triclinic BaSr2AgCl8 in P-1, triclinic
functional: hybrid DFT (HSE06)
calculated band gap E_g: 1.60 eV

In3TaO7 in P-1
functional: DFT (r2SCAN)
stiffness matrix element C24: -6.0 GPa
stiffness matrix element C25: 6.7 GPa
stiffness matrix element C26: -24.5 GPa
stiffness matrix element C34: -31.0 GPa
stiffness matrix element C35: 26.5 GPa
stiffness matrix element C36: 9.9 GPa

CdAuO2 in P-1
functional: DFT (r2SCAN)
hole mass 12° off the (010) normal: 0.94 m_e
hole effective mass at 13° from the a axis: 1.7 m_e
effective mass of holes in a direction inclined at 17° to [10−1]: 2.9 m_e

Hf2Co3Sn2 in R3m
functional: DFT (r2SCAN)
remark: metallic, and in good metals electrons carry most of the heat
Pugh's ratio B/G: 1.84
longitudinal elastic wave velocity (v_l): 4.79 km s⁻¹
transverse acoustic velocity: 2.69 km s⁻¹
average elastic wave velocity v_m: 2.99 km s⁻¹
T_Debye: 350 K
minimum lattice contribution to the thermal conductivity: 0.87 W/m·K

orthorhombic NbW14Mo in Cmmm, orthorhombic
functional: DFT (r2SCAN)
worst-axis resistivity scaling figure of merit ρ_0 × λ: 10.3 ×10⁻¹⁶ Ω m²

monoclinic Na3CeEr2S6 in C2/m, monoclinic
functional: DFT (r2SCAN)
electron effective mass along [010]: 0.81 m_e
electron effective mass m* parallel to the reciprocal axis a*: 0.82 m_e
c-axis electron effective mass: 0.85 m_e

orthorhombic Fe5Ni6Ga in Immm, orthorhombic
functional: DFT (r2SCAN)
worst-axis resistivity scaling figure of merit ρ_0 × λ: 12.6 ×10⁻¹⁶ Ω m²
current spin polarization: 71 %

trirutile CoSb2O6
functional: hybrid DFT (HSE06)
highest Co on-site moment magnitude within atom-centered spheres: 2.63 μ_B
experiment: ordered moment 3.3 μB (powder, for Co, neutron diffraction)

Sr3ZnNb2O9 in P-3m1
functional: DFT (r2SCAN)
average Bader volume of Sr: 16.5 Å^3
average Bader volume of Zn: 8.1 Å^3
average Bader volume of Nb: 8.6 Å^3
average Bader volume of O: 13.3 Å^3

orthorhombic PrEuCuS3 in Pnma, orthorhombic
functional: DFT (r2SCAN)
Pr 5d electron count per atom (filled states): 1.9
Eu 5d electron count per atom (filled states): 1.5
Eu 4f electron count per atom (filled states): 6.9
centre of gravity of the occupied Eu 4f states with respect to the top of the valence band: -0.09 eV
Cu 3d electron count per atom (filled states): 9.7
centre of gravity of the occupied Cu 3d states with respect to the top of the valence band: -3.08 eV

orthorhombic Cr2RhB2 in Immm, orthorhombic
functional: DFT (r2SCAN)
λ at the reflectance dip: 630 nm
reflectivity at the bottom of the spectral dip: 53 %

tetragonal Cs2KTaPo4 in I-42m, tetragonal
functional: r2SCAN+rVV10
energy spacing of the two uppermost valence bands: 0.00 eV

orthorhombic PtCu2Au2 in Cmmm, orthorhombic
functional: DFT (r2SCAN)
mean ε2 over 800–2500 nm (interband only, no Drude term): 25

monoclinic Rb3SmY2S6 in C2/m, monoclinic
functional: r2SCAN+rVV10
ΔE_f: -2.17 eV per atom

monoclinic YMg3Pt in P2_1/m, monoclinic
functional: DFT (r2SCAN)
ΔE_f: -0.57 eV per atom

La2Rh3PtSn4 in P-4m2
functional: DFT (r2SCAN)
density of states at the Fermi level with spin-orbit coupling: 0.74 per eV per atom